Calculated properties

InGaAl2N3P [R3m], 2 + 2 superlattice by SevenNet-l3i5 (machine-learned potential) -> mean atomic volume 13.7 A^3/atom
C15 TiCo2 [Fd-3m] by DFT (LDA) -> mean atomic volume 11.4 A^3/atom [observed: volume = 12.55 Å³/atom (diffraction)]
Ti2Ni2SiGe [Pmc2_1], 4 + 4 superlattice by PET-OMat-S (machine-learned potential) -> mean atomic volume 13.6 A^3/atom
Ba2Mg4CoPt [C2/m], 2 + 2 superlattice by DFT-PBEsol -> mean atomic volume 25.2 A^3/atom
TiRhNi4 [F-43m] by optB88-vdW -> mean atomic volume 12.1 A^3/atom
FePd2Cu [P4/mmm] by EAM (force field) -> mean atomic volume 13.4 A^3/atom
SrPbH2O2ClBr [P3m1], 1 + 1 superlattice by DFT (LDA) -> mean atomic volume 18.0 A^3/atom
MgZrCo2Ni2 [Imm2], 1 + 1 superlattice by DFT-PBEsol -> mean atomic volume 12.9 A^3/atom